Calculations on the (1 0 0) face of In4GaAs5 (Imm2, orthorhombic) (4.3 Å thick layer) with PBEsol yield an ionization energy of 5.10 eV.

With r2SCAN, we obtain for Hf4C3N (Pm-3m, cubic) a N(E) within ~0.4 eV of E_F of 0.159 states/eV per atom.

As measured, H2CdO2 (P-3m1) has a band gap of 4.45 eV (nanostructure, 40 nm, optical absorption). With r2SCAN+D3(BJ), we obtain for a neutral native Cd interstitial in brucite-type H2CdO2 (+1% biaxial strain in the (0001) plane of the ordered structure, 45-atom supercell) a computed largest energy gap near the Fermi level of 1.554 eV and a computed occupied-unoccupied gap of 1.554 eV.

With SevenNet-0+D3(BJ) (machine-learned potential), we obtain for the (110) surface of rock-salt CsF (Fm-3m) (8.4 Å film) a surface energy γ of 0.37 J m⁻².

With rSCAN, we obtain for the (100) surface of GeSiO4 (Cmmm) (15.3 Å film) (remark: doubtful: it includes the strain energy of another functional's geometry) a surface energy γ of 1.40 J m⁻².

With HSE06@PBE, we obtain for an ultrathin sheet of SnF4 (I4/mmm, tetragonal) (4 ML) a computed minimum direct band gap of 5.952 eV.

With r2SCAN, we obtain for an ultrathin sheet of In4Se3S (C2/m, monoclinic) (2 ML) an ionization energy of 5.99 eV.

In experiments on bulk MgGeO3 (Pbca), the optical gap is 5.68 eV (polycrystal, 295 K, diffuse reflectance). With HSE06@PBE, we obtain for the (1 0 0) face of perovskite MgGeO3 (5.1 Å thick layer) a computed minimum direct band gap of 3.905 eV.

Calculations on TiNbInC (P-6m2, hexagonal) with PET-OMat-S (machine-learned potential) yield a lowest Γ-point phonon frequency excluding acoustic modes (imaginary reported as negative) of 64.57 cm^-1.

With PBEsol, we obtain for a neutral Al vacancy (site 2 of 2) in C14 ZrAl2 (P63/mmc) (36-atom cell) a N(E) within ~0.4 eV of E_F of 0.513 states/eV per atom.

With PET-OMat-S (machine-learned potential), we obtain for the (11-20) face of MnTe (P63/mmc, hexagonal) (8.3 Å thick layer) (remark: not the ground state) a surface energy γ of 0.41 J m⁻².

With revPBE, we obtain for the (10-10) face of β-Nb2N (9.1 Å thick layer) (remark: doubtful: it includes the strain energy of another functional's geometry) a surface energy γ of 2.62 J m⁻².

With LDA, we obtain for CoNi3Si4 (Pm, monoclinic) (+2% biaxial strain in the (100) plane, indexed on the ordered cell) a N(E) within ~0.4 eV of E_F of 0.305 states/eV per atom.

With SevenNet-l3i5 (machine-learned potential), we obtain for MnCoCuAl (P4mm) (remark: not the ground state) a bulk modulus K of 133 GPa.

With PBE, we obtain for a (100) surface slab of VO2 (≈9 Å thick, O → Se substitution at the outermost O sites) a work function φ of 5.20 eV.

With HSEsol, we obtain for an ultrathin sheet of WMoS3Se (Pm, monoclinic) (3 ML) a computed minimum direct band gap of 1.347 eV.

Calculations on a neutral Si vacancy defect (next to 4 Sn) in Sn2GeSi5 (R3m, rhombohedral) (32-atom supercell, elemental reference states) with PBEsol yield a formation energy of 1.02 eV.

Calculations on Ga4AlP2As3 (R3m, rhombohedral) with PET-OMat-S (machine-learned potential) yield an E_f of -0.40 eV atom⁻¹.

With PBEsol, we obtain for a neutral Ge vacancy defect (site 2 of 3) in Si2CGe (Cm, monoclinic) (24-atom supercell, elemental reference states) a formation energy of 0.25 eV.

Calculations on a neutral Ge vacancy (site 5 of 9) in Ge9Si7 (Pm) (32-atom cell) with LDA yield a computed occupied-unoccupied gap of 0.000 eV.

Calculations on Sc3Al2N5 (Immm, orthorhombic) with WC yield a computed minimum direct band gap of 1.032 eV.

With AM05, we obtain for neutral Zn on the Cu site (site 3 of 3) in CuZnO2 (P3m1, trigonal) (48-atom supercell, elemental reference states) (remark: doubtful: it includes the strain energy of another functional's geometry) a formation energy of -1.83 eV.

With PBEsol, we obtain for Na2Sb2TeSe3 (Pm, monoclinic) a density of 5.090 g/cc, an average distance from each atom to its closest neighbor of 2.903 Å, an a of 7.193 Å, a lattice parameter b of 4.160 Å, a cell parameter along the c axis of 7.525 Å and a lattice parameter β (conventional cell) of 108.6 degrees.

With AM05, we obtain for the (1 1 0) face of WAs (I41md, tetragonal) (7.1 Å thick layer) a work function φ of 4.33 eV.

Calculations on In at the Ge position in GeSi7 (Amm2, orthorhombic) (1 out of 4) with SCAN (remark: doubtful: it includes the strain energy of another functional's geometry) yield a ΔE_sub of 1.31 eV.

With MACE-MPA-0 (machine-learned potential), we obtain for RbC8 (P6/mmm, hexagonal) a G_H of 62.00 GPa, a Young's modulus E in the Hill approximation of 152.5 GPa, a second-order elastic constant C11 of 524.9 GPa, a second-order elastic constant C12 of 85.08 GPa, a second-order elastic constant C13 of -6.86 GPa and a second-order elastic constant C33 of 60.58 GPa.

Experiment gives bulk TaSi2 (P6422) a band gap of 0 eV (a metal, no gap). Calculations on the (0 0 1) face of TaSi2 (I4/mmm, tetragonal) (12.3 Å thick layer) with PBE yield a computed energy band gap of 0.00 eV.

Calculations on a neutral Sc-on-Al antisite in ScAl2N3 (Immm) (30-atom cell) with r2SCAN yield an average displacement of first-nearest-neighbor atoms away from the defect site of 0.082 Å and a maximum host-atom displacement Δr_max of 0.098 Å.

Calculations on Cl at the S position (site 1 of 4) in TaMo3S8 (P-6m2, hexagonal) (1 out of 24) with r2SCAN+D3(BJ) (remark: doubtful) yield a N(E) within ~0.4 eV of E_F of 0.130 states/eV per atom.

Calculations on the (0 1 0) face of Nb2AsP (Imm2, orthorhombic) (8.4 Å thick layer) with LDA yield a N(E) within ~0.2 eV of E_F of 0.710 states/eV per atom.

Calculations on vanadium at the Ti position in TiSi (Cmmm, orthorhombic) (+1.2% (100) epitaxial strain, dopant fraction 1/16) with PBEsol yield a N(E) within ~0.4 eV of E_F of 0.610 states/eV per atom.

Calculations on the (0001) face of InGaO3 (R-3, rhombohedral) (14.1 Å thick layer) with PBEsol yield a conduction band minimum below the vacuum level of 4.52 eV.